1. In6Rh in P4/mmm, tetragonal: DFT-PBEsol ΔEf -0.10 eV atom⁻¹
2. ScO in R-3m: r²SCAN+D3(BJ)-ATM ΔEf -3.16 eV atom⁻¹
3. Zn4CdMgS2Se4 in P1, triclinic: hybrid DFT (HSE06) ΔEf -0.96 eV atom⁻¹
4. ordered Mg0.2Cd0.8S in I-4m2, tetragonal: DFT (r2SCAN) ΔEf -0.99 eV atom⁻¹
5. ordered ZnSn0.75Si0.25P2 in C2, monoclinic: PET-MAD-S 1.6 (machine-learned potential) ΔEf -0.30 eV atom⁻¹
6. ZnCrZr2 in P4/mmm, tetragonal: hybrid DFT (HSE06) (remark: doubtful: it includes the strain energy of another functional's geometry) ΔEf 0.19 eV atom⁻¹
7. La3Pd2Pt2Ga4 in Immm: DFT-PBEsol ΔEf -0.90 eV atom⁻¹
8. CoNiSi2 in P21: r²SCAN+rVV10 (remark: doubtful: it includes the strain energy of another functional's geometry) ΔEf -0.48 eV atom⁻¹
9. W2VGeSi5 in Fmm2, orthorhombic: vdW-DF-C09 (remark: doubtful: it includes the strain energy of another functional's geometry) ΔEf -0.35 eV atom⁻¹
10. Rh4NiZnIn2 in P4/mmm: DFT (r2SCAN) ΔEf -0.35 eV atom⁻¹
11. Pb2Sn2SeTe2S in Pm: DFT (r2SCAN) (remark: doubtful: it includes the strain energy of another functional's geometry) ΔEf -0.43 eV atom⁻¹
12. Mn2Hf in P63/mmc, hexagonal: DFT (r2SCAN) (remark: doubtful) ΔEf -0.06 eV atom⁻¹; vs measured: formation enthalpy -60.9 kJ/mol (powder, high-temperature direct synthesis calorimetry)